Computed values

crystal, space group, case, method, remark, result, measured
ZnS, P3m1, +1% biaxial strain in the (10-10) plane, PBEsol, -, mean electron mass 0.17 m_e, unstrained ZnS (phase not stated): electron mass 0.28 m_e (at Γ)
Ba2 O3 Sr1, Immm, Immm ordered phase, SevenNet-0 (machine-learned potential), -, volume 20.6 Å³/atom, -
Co5GaC2, Immm, +0.5% biaxial strain in the (001) plane, PBEsol, -, lattice constant a 2.834 Å; lattice constant b 4.976 Å; lattice constant c 10.63 Å; density 8.602 g/cm³; mean distance to the nearest neighbour 2.012 Å; shortest distance from C to its first shell of neighbours 1.913 Å, -
Ti5Pt4Al, P4/mmm, -, r2SCAN-L, -, density of states within about 0.2 eV of the Fermi level 1.137 states/eV per atom, -
Ba2CdReO6, Fm-3m, -, PBEsol, -, bulk modulus 134 GPa, -
Bi1 Cs1 S2, R3m, same cell size and shape as RbBiS2, TM, -, mean electron mass 0.24 m_e, -
B1 CdO, -, "+2.25% strain along [001], no Poisson relaxation", TPSS, -, calculated band gap 0.00 eV, unstrained CdO (Fm-3m): optical gap 2.5 eV (direct)
Fe1 Li4 P2, Immm, -, LDA, -, lowest optical phonon at the zone centre (negative if imaginary) 117.8 cm⁻¹, -
C1 Ge3 Si6, R3m, +2% isotropic strain within the (0001) plane, PBEsol, -, "density of states within about 0.2 eV of the Fermi level 0.077 states/eV per atom; energy relative to the unstrained cell 8.637 meV/atom; mean in-plane stress, positive in tension 3.696 GPa", -
ordered Mg0.5Cd0.5CuTe2, I-4m2, -, MACE-MPA-0 (machine-learned potential), -, energy of formation -0.22 eV/atom, -
Ba1 La1 O6 Ti2, P4/mmm, pressurized to 5 GPa, SevenNet-l3i5 (machine-learned potential), -, volume 12.4 Å³/atom, -
Mg1 Rh4 Ti1 Zn2, P4/mmm, strained +2.4% in shear between [100] and [001], HSE06, -, density of states within about 0.2 eV of the Fermi level 0.292 states/eV per atom, -
Sr2SeI2, P-3m1, -, rev-vdW-DF2, -, hole mass (harmonic mean over directions) 0.642 m_e; shear modulus (Hill average) 9.62 GPa; Young's modulus (Hill average) 24.51 GPa; elastic constant C11 39.39 GPa; elastic constant C12 11.90 GPa, -
Co1 Fe1 Si1 Ti1, P4222, -, PBEsol, -, density of states within about 0.4 eV of the Fermi level 0.695 states/eV per atom; spin polarisation near the Fermi level 25.33 %; largest spin moment on one atom 0.544 μB, -
delta′-NbN, P63/mmc, +3% uniaxial strain along [11-20], PET-OMat-S (machine-learned potential), -, volume 11.1 Å³/atom, unstrained NbN (P63/mmc): volume 10.55 Å³/atom (diffraction)
Cu4 Ge1 Si1 Zr3, P-6, -, HSE06, doubtful: it includes the strain energy of another functional's geometry, energy of formation -0.55 eV/atom, -
VB, Pnma, on the lattice of MnB, PBEsol, -, density of states within about 0.2 eV of the Fermi level 0.226 states/eV per atom, -
Ag2 Al1 Ca3, P4/mmm, -, PBEsol, -, energy of formation -0.26 eV/atom, -
Mo1 N1, Pnma, uniaxial strain ∥ [001]: -1.6%, LAK, -, density of states within about 0.2 eV of the Fermi level 0.356 states/eV per atom, -
Hf1 S6 Sn2, -, "nanosheet, biaxial in-plane strain ε = +2.4%", HSE06@PBE, -, calculated band gap 1.93 eV, -
Li4H16As3PC4O12, P1, -, r2SCAN+D4, doubtful: the cell isn't fully relaxed, mean electron mass 0.58 m_e, -
Cu7 Ni2 Sn3, Imm2, -, r2SCAN+rVV10, -, calculated band gap 0.00 eV, -
Ag1 Bi1 Cu2 Se4, I-42m, -, SG4, -, volume 24.2 Å³/atom, -
MgSiO3 post-perovskite, -, -, HSE06, -, calculated smallest direct gap 7.036 eV; median energy of the optical transitions 15.54 eV, "MgSiO3 (enstatite, Pbca): band gap 8.8 eV (300 K, normal-incidence specular reflectance)"
S2 Se4 Ta1 Ti2, P3m1, same cell size and shape as Ti2VS2Se4, LDA, -, density of states within about 0.2 eV of the Fermi level 0.423 states/eV per atom, -
C24H18N6, P-1, +1.2% isotropic strain within the (010) plane, rVV10, -, volume 9.9 Å³/atom, "unstrained C24H18N6 (P-1): volume 10.20 Å³/atom (298 K, diffraction)"
C2H8N2, P21/c, pressurized to 3 GPa, HSE06+BSE, -, binding energy of the lowest direct exciton 0.741 eV; energy of the lowest bright exciton 5.405 eV; refractive index at 589 nm with excitons 1.738, -
Cl2 O1 Se1, P21/m, -, rev-vdW-DF2, -, volume 23.9 Å³/atom, -
SrCd2N2, P-3m1, -, PET-MAD-S 1.6 (machine-learned potential), -, elastic constant C44 58.78 GPa; Poisson's ratio (Hill average) 0.277; longitudinal speed of sound in a polycrystal 4.851 km/s; transverse speed of sound in a polycrystal 2.695 km/s; elastic Debye temperature 350.6 K, -
CoTiN2, P3m1, -, PBEsol, -, energy of formation -0.84 eV/atom, -
Bi1 Cs1 Sr1, P4/nmm, pressurized to 3 GPa, r2SCAN, -, calculated smallest direct gap 1.602 eV, -
Ti3Sn, Pm-3m, +2.4% biaxial strain in the (110) plane, rev-vdW-DF2, -, volume 18.2 Å³/atom, -